According to PBEsol, AgCu2Al2 in Cm, monoclinic has a heat of formation of -0.1 eV per atom.
According to r2SCAN, ordered InP0.75As0.25 in P3m1, trigonal (+1.6% uniaxial strain along [0001]) (remark: without LO-TO splitting) has a highest Γ-point phonon frequency of 325 cm-1.
At the HSE06 level, ordered Mg0.25Zn0.75O in Cmmm, orthorhombic (-2.4% uniaxial strain along [100]) shows a calculated band gap Eg of 3.2 eV. In the lab, Mg0.25Zn0.75O (alloy, P63mc) shows a band gap of 3.83 eV (film, optical absorption).
At the r2SCAN level, Cu2MnSiSe4 in I-42m, tetragonal (+0.8% biaxial strain in the (001) plane) shows a mean atomic volume of 22 A^3/atom.
According to evGW0@r2SCAN, MgBi4O8 in P-1 (+1% biaxial strain in the (001) plane) has a calculated band gap Eg of 2.2 eV.
At the HSE06 level, ordered AgTe0.25S1.75 in P1, triclinic (+1.2% biaxial strain in the (001) plane) shows a calculated min. direct gap of 2.317 eV.
At the PBEsol level, β-CdP2 (remark: without LO-TO splitting) shows a highest Γ-point phonon frequency of 464 cm-1. In experiments on CdP2 (P43212), the highest zone-centre phonon is 465.7 cm⁻¹ (single crystal, infrared reflectance).
According to LDA, Sc3Al2N5 in Immm (remark: doubtful) has an electron band mass of 0.34 m0.
According to PET-OMat-S+D3(BJ) (machine-learned potential), CaAgSeI in R-3m, rhombohedral has a shear modulus (VRH average) of 13.72 GPa, an E_VRH of 35.61 GPa, a single-crystal elastic constant C11 of 56.51 GPa, a single-crystal elastic constant C12 of 24.97 GPa, a single-crystal elastic constant C13 of 16.64 GPa and a single-crystal elastic constant C33 of 40.28 GPa.
According to SG4, MgAg3 in I4/mmm has a mean atomic volume of 17 A^3/atom. In experiments on MgAg3 (Pm-3m), the volume is 17.34 Å³/atom (diffraction).
According to SevenNet-0 (machine-learned potential), HfTiCoNi in Amm2, orthorhombic has a lowest zone-centre optic mode frequency (negative when imaginary) of 80.79 cm-1.
At the HSE06 level, BN in F-43m (+1.2% uniaxial strain along [001]) shows a lowest zone-centre optic mode frequency (negative when imaginary) of 1066 cm-1.
At the PET-OMat-S (machine-learned potential) level, Mn2N in P63/mmc shows a single-crystal elastic constant C44 of 162.2 GPa, a polycrystalline Poisson's ratio ν (Hill average) of 0.270, a longitudinal wave velocity of the polycrystalline aggregate of 8.758 km s⁻¹, a transverse sound velocity vt of the polycrystalline aggregate of 4.914 km s⁻¹ and a Debye temperature derived from elastic moduli of 789.6 K.
According to LDA, δ-TaNO (+1.5% biaxial strain in the (001) plane, other dimensions held) has a one-third of the trace of the high-frequency dielectric tensor of 7.702, a long-wavelength refractive index n∞ averaged over polarisation directions of 2.775 and a birefringence n∥ − n⊥ relative to the optic axis of -0.133.
According to LDA, CaMgS2 in R-3m, rhombohedral has a mean atomic volume of 19 A^3/atom.
At the HISS+SOC level, Pb2Zn3CdO6 in C2, monoclinic shows a calculated min. direct gap of 2.802 eV and a hole effective mass (harmonic mean over directions) of 0.697 m0.